First-principles data

Compound; Space group; Case; Theory; Remark; Result; experiment
SnSiO4; Cmmm; -; LDA; -; calculated smallest direct gap 2.126 eV; -
VNbTa2N4; Cm; -; r2SCAN; -; density of states within about 0.4 eV of the Fermi level 0.089 states/eV per atom; -
TiSiO4; Cmmm; -; r2SCAN+D3(BJ)-ATM; -; "mean electronic relative permittivity 5.147; long-wavelength refractive index (mean over directions) 2.269"; -
Bi2Sb2Se3Te3; Cm; sheet, 1 layer; HSE06@PBE; -; calculated band gap 1.2 eV; -
SnO; Pmn21; sheet, 3 layers; LDA; -; electron affinity 3.5 eV; SnO (P4/nmm): electron affinity 3.8 eV (printed film about 4 nm thick, UPS)
YCeAg2Se4; C2/m; neutral V_{Ag} center, 32-site supercell, all Δμ = 0 relative to the elemental phases; PBEsol; -; defect formation energy -0.8 eV; -
BiMg2Li2As; Pmm2; neutral V_{Mg} center (11-fold site), 36 atoms per supercell; PBE+D3(BJ); -; density of states within about 0.4 eV of the Fermi level 0.183 states/eV per atom; -
Bi2Sb2SeTe5; Pm; -; rVV10; doubtful: the gap is so narrow that the bands may be crossed or inverted; calculated band gap 0.1 eV; -
Ti2ZrGeO8; Pm; neutral Ge_{Ti} center (site 2 of 2), 24-site supercell, all Δμ = 0 relative to the elemental phases; LDA; doubtful: it includes the strain energy of another functional's geometry; defect formation energy 4.4 eV; -
NiPdGe2; P21/m; (010) surface, thickness t = 7.0 Å; PBE; -; work function 4.5 eV; -
In3AlGa2P2As4; C222; -; PBE; -; "density 4.743 g/cm³; mean distance to the nearest neighbour 2.502 Å; lattice constant a 5.868 Å; lattice constant b 17.62 Å; lattice constant c 5.908 Å; mean distance from Ga to its 4 nearest neighbours 2.471 Å"; -
MoNbS2Se2; P3m1; neutral V_{Se} center (next to 3 Nb), 24 atoms per supercell; optB88-vdW; doubtful; density of states within about 0.4 eV of the Fermi level 0.234 states/eV per atom; -
BiSI; Pnma; (010) surface, 6.2 Å film; PW91; -; calculated band gap 1.6 eV; bulk BiSI (Pnma): band gap 1.51 eV (powder, diffuse reflectance)
WC-type tantalum(IV) carbide; P-6m2; (11-20) surface, thickness t = 6.0 Å; PBEsol; -; "mean distance to the nearest neighbour 2.106 Å; distance between the film's outermost nuclei 4.321 Å; shortest distance between two atoms 2.033 Å"; -
Au; Im-3m; (111) surface, 3.7 Å film; PBE; doubtful: it includes the strain energy of another functional's geometry; surface energy 1.4 J/m2; Au (Fm-3m): mean surface energy 1.4 J/m² (solid-vapor)
GaInN2; R3m; (11-20) surface, thickness t = 6.8 Å; PBE; -; electron affinity 4.5 eV; -